First-principles data

## InB3P2Sb2 (space group Cmm2)
optPBE-vdW results
density of states within about 0.2 eV of the Fermi energy: 0.452 states/eV per atom

## AlInPSb (space group P222_1), on the lattice of InAlAsSb
DFT-PBEsol results
softest optical mode frequency at q = 0 (negative if unstable): 51.46 cm^-1

## Br2Ca3IP (space group P4/mmm)
DFT-PBEsol results
single-crystal elastic constant C13: 12.82 GPa
single-crystal elastic constant C33: 96.53 GPa
single-crystal elastic constant C44: 18.10 GPa
Poisson's ratio (Voigt–Reuss–Hill average): 0.238
longitudinal sound velocity vl (polycrystalline): 4.447 km s⁻¹
aggregate shear-wave velocity VS: 2.606 km s⁻¹

## In3TeSeS (space group P3m1)
DFT-PBEsol results
G_VRH: 14.19 GPa
Hill Young's modulus EH: 39.09 GPa
single-crystal elastic constant C11: 73.79 GPa
single-crystal elastic constant C12: 48.24 GPa
single-crystal elastic constant C13: 43.38 GPa
single-crystal elastic constant C33: 63.55 GPa

## BHN2Sr2 (space group R-3m), on the lattice of Ba2BN2H
hybrid DFT (HSE06) results
calculated min. direct gap: 3.829 eV

## titanium tin tantalum selenide TiSnTaSe6 (space group P3m1), -2% biaxial strain in the (10-10) plane
r2SCAN+D3(BJ) results
volume: 23 Å³/atom

## intermetallic Ca4AuCu (space group I422), -2% biaxial strain in the (001) plane
DFT (r2SCAN) results
remark: without LO-TO splitting
highest-frequency Γ mode without LO–TO splitting: 206 cm^-1

## Ti2Bi (space group I4/mmm), +3% biaxial strain in the (100) plane, other dimensions held
DFT (r2SCAN) results
softest optical mode frequency at q = 0 (negative if unstable): 69.48 cm^-1

## intermetallic Zr8Pd (space group I4/mmm)
DFT-PBEsol results
volumetric mass density: 7.368 g/cm^3
mean NN distance: 2.960 Å
unit-cell edge length a: 10.79 Å
lattice parameter c: 3.240 Å
Zr-site bond distance averaged over the first neighbor shell: 3.157 Å

## intermetallic V2Ru3Cu (space group P4/mmm)
DFT-PBEsol results
remark: without LO-TO splitting
highest-frequency Γ mode without LO–TO splitting: 321 cm^-1

## ZnPtNi2N (space group P4/mmm)
DFT (LDA) results
volume: 11 Å³/atom

## Ba2CuAg (space group R3m)
DFT (r2SCAN) results
volumetric mass density: 4.749 g/cm^3
mean NN distance: 3.042 Å
unit-cell edge length a: 4.637 Å
lattice parameter c: 25.12 Å
average distance from the Ag site to its 3 nearest neighbors: 2.677 Å

## Ca2IrLa2Ru3Sn4 (space group Fmm2)
DFT-PBEsol results
volume: 24 Å³/atom

## cesium gold fluoride CsAuF6 (space group R-3m), -1% biaxial strain in the (0001) plane
PET-MAD-S 1.6 (machine-learned potential) results
remark: without LO-TO splitting
highest-frequency Γ mode without LO–TO splitting: 617 cm^-1
expt.: unstrained CsAuF6 (R-3): highest zone-centre phonon = 640 cm⁻¹ (powder, infrared absorption)

## Pd3MoSe5 (space group R3)
optB88-vdW results
density of states within about 0.2 eV of the Fermi energy: 0.532 states/eV per atom

## mercury zinc cadmium selenide HgZnCdSe3 (space group Cc), -1% uniaxial strain along [010]
DFT (r2SCAN) results
volume: 27 Å³/atom

## CuIO6Sr (space group P312), +1.5% uniaxial strain along [1-100]
MGGAC results
net spin moment: 0.2 μ_B/atom

## Br4S4TiZr (space group C2)
r2SCAN+D3(BJ)-ATM results
remark: doubtful
average electron effective mass: 3.15 m0

## magnesium sulfide MgS (space group F-43m)
AFQMC results
energy of cohesion: 3.982 eV per atom
expt.: MgS (Fm-3m): cohesive energy = 739 kJ/mol (heats of formation)

## K4Se3S (space group P3m1)
rev-vdW-DF2 results
volume: 33 Å³/atom

## ordered Cd0.25Mg0.75O (space group R-3m)
DFT (r2SCAN) results
remark: without LO-TO splitting
highest-frequency Γ mode without LO–TO splitting: 640 cm^-1

## Ba3SSe2 (space group P-3m1)
hybrid DFT (HSE06) results
volume: 35 Å³/atom

## MgY2SiN4 (space group I-42m)
DFT-PBEsol results
average electron effective mass: 0.30 m0

## calcium cadmium zinc oxide CaCdZnO3 (space group P2_1/m)
DFT-PBEsol results
volume: 12 Å³/atom

## H2Sc2SeTe (space group P-6m2)
DFT-PBEsol results
hole conductivity effective mass (directional harmonic mean): 0.094 m0
G_VRH: 73.09 GPa
Hill Young's modulus EH: 173.5 GPa
single-crystal elastic constant C11: 181.8 GPa
single-crystal elastic constant C12: 46.75 GPa

## CaAgP (space group P63/mmc)
DFT (r2SCAN) results
frequency of the highest optical mode at Γ in the computed cell: 311.3 cm^-1

## intermetallic Mo4Al3 (space group P6/mmm), on the lattice of Nb4Al3
DFT (r2SCAN) results
remark: doubtful: the average over energy may be far from the value at the Fermi level itself, and can even change the other way
density of states within about 0.2 eV of the Fermi energy: 0.697 states/eV per atom

## H2S3SeY2 (space group Pm)
HSE06+D3 results
nearest-neighbor distance averaged over Se atoms: 2.753 Å
nearest-neighbor distance averaged over S atoms: 1.815 Å

## ordered Sn0.375Si0.625 (space group R3m), at 2 GPa
HSEsol results
calculated min. direct gap: 0.654 eV

## tantalum hafnium molybdenum phosphide TaHfMo2P4 (space group Amm2)
hybrid DFT (HSE06) results
formation energy from the elements: -0.9 eV per atom

## rubidium actinium telluride RbAcTe2 (space group P6_3/mmc)
DD-PBE0 results
calculated min. direct gap: 3.356 eV

## intermetallic ZrIrBi (space group F-43m), on the lattice of ZrIrSb
DFT-PBEsol results
calculated electronic band gap: 0.8 eV